Within optB88-vdW, NaBaZrTaO6 (space group F-43m) (remark: doubtful) is found to have a harmonic average of the effective mass of holes over crystal directions of 1.510 m0.
In the lab, Mo2Se3Te (alloy, P63/mmc) shows an optical gap of 1.42 eV (1 layer, photoluminescence peak). Mo2Se3Te (space group P3m1) (+1.6% biaxial strain in the (0001) plane) was studied in rev-vdW-DF2, where its calculated bandgap energy equals 0.5 eV.
Al2PAs (space group P-4m2, tetragonal) was studied in HSE06, where its calculated lowest direct band-gap energy E_dir equals 2.148 eV.
SnSi7C8 (space group P3m1, trigonal) (+3% uniaxial strain along [11-20], other dimensions held) was studied in PBE, where its E_strain equals 12.70 meV atom⁻¹ and its σ (uniaxial, tension positive) equals 11.86 GPa.
Ca2OF2 (space group Cmmm, orthorhombic) (at 3 GPa) was studied in PET-OMat-S (machine-learned potential), where its cell volume per atom equals 14 Å3/atom.
Within PBE+D4, a free-standing 2D crystal of BiInSe3 (remark: doubtful) is found to have an E_vac − E_VBM of 6.1 eV.
SiC3 (space group P-4m2, tetragonal) was studied in PBEsol, where its cell volume per atom equals 8 Å3/atom.
Within PBE+D3(BJ), KSbSe2 (space group P2/c) (-4.5% biaxial strain in the (100) plane) is found to have a calculated lowest direct band-gap energy E_dir of 1.028 eV.
TaNbN2 (space group C2, monoclinic) (-1.2% uniaxial strain along [100]) was studied in WC (remark: doubtful), where its electron band mass equals 0.47 m0.
Within PBEsol, La2Rh2In (space group P4/mbm, tetragonal) is found to have a cell volume per atom of 23 Å3/atom.
MgMn4O8 (space group F-43m, cubic) was studied in MACE-MPA-0 (machine-learned potential), where its lowest zone-center optical phonon frequency (negative if imaginary) equals -294.5 1/cm.
CsCdF2I (space group Pmmm) (+1% biaxial strain in the (001) plane) was studied in PBE0@PBE, where its calculated lowest direct band-gap energy E_dir equals 3.988 eV.